Calculated properties

LDA gives cubic lanthanum aluminium oxide (remark: doubtful: it includes the strain energy of another functional's geometry) a total-energy difference E − E_I4/mcm of 2.97 meV atom⁻¹.

SevenNet-l3i5+D3(BJ) (machine-learned potential) predicts that Cd5HgSe6 in Cm has a mean atomic volume of 28.9 Å3/atom.

revPBE predicts that rock salt sodium bromide has a bulk modulus B of 16 GPa. Experiment gives it a bulk modulus of 20 GPa (298 K).

PBEsol gives a sheet of In3Al2GaSe4Te2 (+1.5% uniaxial strain along a shortest lattice vector) a m_h* (harmonic average over directions) of 0.293 m_e, a strain energy E_s of 1.226 meV atom⁻¹ and a 2D uniaxial stress σ (positive in tension) of 0.792 N/m.

PET-OMat-S (machine-learned potential) gives HfZr3CN3 in Amm2 (remark: without LO-TO splitting) a highest optical phonon frequency at Γ of 603 1/cm.

HSE06@PBE gives orthorhombic calcium dichloride in Pnnm a calculated VBM–CBM gap of 6.91 eV. In experiments on it, the band gap is 10.5 eV (single crystal, XPS and quantum yield).

r²SCAN+rVV10 predicts that hexagonal niobium molybdenum selenide (NbMoSe4) in P-6m2 has a DOS near E_F (about ±0.2 eV) of 0.447 states/eV per atom.

PBE gives α′-CoFe a total magnetic moment per atom of 2.23 μB per atom. Experiment gives it a saturation moment per atom of 2.4 μB (nearly complete atomic order).

rVV10 predicts that cubic Li-Ag-Sn compound Li2AgSn in Fm-3m has a bulk modulus B of 41 GPa.

PBE0 gives zinc-blende GaP in F-43m (on the lattice of AlP) a calculated smallest valence-to-conduction band gap at the same k-point of 3.240 eV. Measurements on unstrained GaP (F-43m) find a smallest direct gap of 2.78 eV (298 K, at zone centre).

MACE-MPA-0 (machine-learned potential) gives rhombohedral zirconium vanadium hydride (ZrVH4) in R-3m a bulk modulus B of 143 GPa.

PBE gives monoclinic lutetium orthotantalate in P21 a heat of formation of -3.17 eV atom⁻¹.

LDA gives rhombohedral GeSb2S4 in R3m (+4.5% uniaxial strain along [11-20]) a mean atomic volume of 22.0 Å3/atom.

CHGNet 0.3.0 (machine-learned potential) gives cubic ordered Mg0.75Cd0.25 in Pm-3m (on the lattice of Mg3Tm) a polycrystalline shear modulus in the Voigt-Reuss-Hill approximation of 6.35 GPa, an E_Hill of 17.41 GPa, a C11 of 28.53 GPa, a C12 of 19.45 GPa, a C44 of 7.94 GPa and a VRH Poisson's ratio of 0.371.

PBEsol predicts that cubic nickel sulphide in Fm-3m has a DOS near E_F (about ±0.2 eV) of 0.658 states/eV per atom, an average Fermi velocity of 7.036 10⁵ m/s, a polycrystalline shear modulus in the Voigt-Reuss-Hill approximation of 53.72 GPa, an E_Hill of 144.7 GPa, a C11 of 311.1 GPa and a C12 of 81.27 GPa.

PBEsol gives Hf2NbVN4 in C2/m a DOS near E_F (about ±0.2 eV) of 0.398 states/eV per atom, a spin polarization near the Fermi level of -3.19 % and a maximum site-projected spin moment of 0.428 μB.

HSE06 predicts that orthorhombic yttrium aluminum nitride (YAl2N3) in Immm (on the lattice of YSc2N3) has a calculated VBM–CBM gap of 2.21 eV.

revPBE predicts that B2 ZrRu in Pm-3m has a mean atomic volume of 17.7 Å3/atom. When ZrRu (Pm-3m) is measured, the volume is 17.16 Å³/atom (diffraction).

PET-MAD-S 1.6 (machine-learned potential) gives rhombohedral lithium silver copper phosphide (Li4AgCuP2) in R3m a heat of formation of -0.52 eV atom⁻¹.

PBE predicts that trigonal ordered Cd0.5Zn0.5S0.5Se0.5 in P3m1 (+1.12% shear strain between [0001] and [11-20]) has a calculated smallest valence-to-conduction band gap at the same k-point of 0.575 eV. In experiments on Cd0.5Zn0.5S0.5Se0.5 (wurtzite, P63mc), the band gap is 2.45 eV (film, 300 K, optical transmission).

PBE+D3(BJ) gives hexagonal AlBNAs in P-6m2 (remark: without LO-TO splitting) a highest optical phonon frequency at Γ of 961 1/cm.

PBEsol predicts that MnNbBi2 in P-3m1 has a total magnetic moment per atom of 0.93 μB per atom.

PET-OMat-S+D3(BJ) (machine-learned potential) gives tetragonal strontium lanthanum gallate in I4mm (+1.5% biaxial strain in the (110) plane) a strain energy E_s of 4.942 meV atom⁻¹ and a mean in-plane normal stress in the tension-positive convention of 3.831 GPa.

WC predicts that cubic zinc monosulfide (+1% biaxial strain in the (111) plane) has a softest optical mode frequency at q = 0 (negative if unstable) of 274.8 1/cm.